DFT results

We ran rigid-ion Morse (force field) on ZnO and found that its volume is 11.6 Å³/atom. In the lab, ZnO (P63mc) shows a volume of 11.80 Å³/atom (diffraction).

When Ag (Im-3m) is calculated with GGA-PBEsol, the volume is 16.7 Å³/atom. When Ag (Fm-3m) is measured, the volume is 17.06 Å³/atom (diffraction).

We ran optB88-vdW on Au₂PbSb₂ (Cmcm) and found that its volume is 33.1 Å³/atom.

When NbSiC2 (Pm) is calculated with r²SCAN, the volume is 12.0 Å³/atom.

We ran rVV10 on half-Heusler NbRuSb and found that its volume is 20.4 Å³/atom.

When 2H-AgNiO₂ (P6₃/mmc) is calculated with LDA, the volume is 10.7 Å³/atom. As measured, AgNiO2 (R-3m) has a volume of 11.45 Å³/atom (diffraction).

When Ni3TeO6 (R3) (spins alternating (10-10) planes) is calculated with r²SCAN, the volume is 10.3 Å³/atom. Experimentally, Ni3TeO6 (R3) has a volume of 10.37 Å³/atom (292 K, diffraction).

When ZnHgSSe (R3m) (-0.5% biaxial strain in the (0001) plane) is calculated with GGA-PBEsol, the volume is 23.7 Å³/atom.

When Ge2N2O (Cmc21) (-1% uniaxial strain along [001]) is calculated with r²SCAN, the volume is 13.7 Å³/atom. Experimentally, unstrained Ge2N2O (Cmc21) has a volume of 13.68 Å³/atom (diffraction).

When Zn₂SiGeP₄ (Pc) (+1.2% biaxial strain in the (010) plane) is calculated with GGA-PBEsol, the volume is 19.6 Å³/atom.

When Pb₂CdH₆ (I4/mmm) is calculated with r²SCAN, the volume is 12.7 Å³/atom.

We ran vdW-DF on delafossite PdCoO₂ and found that its volume is 11.1 Å³/atom.